{"compound": "CsCl-type AgCd", "method": "WC", "V/N [A^3/atom]": 18, "experiment": "volume = 18.46 Å³/atom (diffraction)"}
{"compound": "H2CdO2", "space_group": "P-3m1", "method": "DFT (LDA)", "V/N [A^3/atom]": 9, "experiment": "H2CdO2 (Cm): volume = 9.85 Å³/atom (diffraction)"}
{"compound": "tetragonal LaC2", "space_group": "No. 139", "system": "under uniaxial strain of -1% in the [110] direction", "method": "DFT-PBEsol", "V/N [A^3/atom]": 16, "experiment": "unstrained LaC2 (I4/mmm): volume = 16.95 Å³/atom (diffraction)"}
{"compound": "cubic Ga-Pt compound Ga3Pt", "space_group": "No. 223", "method": "PET-OMAD-S (machine-learned potential)", "V/N [A^3/atom]": 15}
{"compound": "rhombohedral Al4C3", "space_group": "R-3m", "method": "PET-OMat-S+D3(BJ) (machine-learned potential)", "V/N [A^3/atom]": 11, "experiment": "volume = 11.42 Å³/atom (diffraction)"}
{"compound": "tetragonal InBN2", "space_group": "No. 115", "method": "DFT-PBE", "V/N [A^3/atom]": 10}
{"compound": "cubic Sr-Rh compound SrRh2", "space_group": "No. 227", "method": "DFT-PBE", "V/N [A^3/atom]": 19}
{"compound": "cristobalite-type BAsO4", "method": "DFT (LDA)", "V/N [A^3/atom]": 11, "experiment": "volume = 11.26 Å³/atom (diffraction)"}
{"compound": "Ga", "space_group": "Cmce", "system": "-0.5% uniaxial strain along [100]", "method": "revPBE+D3(BJ)", "V/N [A^3/atom]": 19, "experiment": "unstrained Ga (Cmce): volume = 19.59 Å³/atom (diffraction)"}
{"compound": "rhombohedral NaNCO", "space_group": "No. 160", "method": "DFT-r2SCAN", "V/N [A^3/atom]": 14, "experiment": "volume = 13.93 Å³/atom (diffraction)"}
{"compound": "CuAu-ordered GaP0.5As0.5", "space_group": "No. 115", "method": "r2SCAN+rVV10", "V/N [A^3/atom]": 21}
{"compound": "tetragonal vanadium niobium carbide VNbC", "space_group": "No. 119", "method": "PET-MAD-S 1.6 (machine-learned potential)", "V/N [A^3/atom]": 13}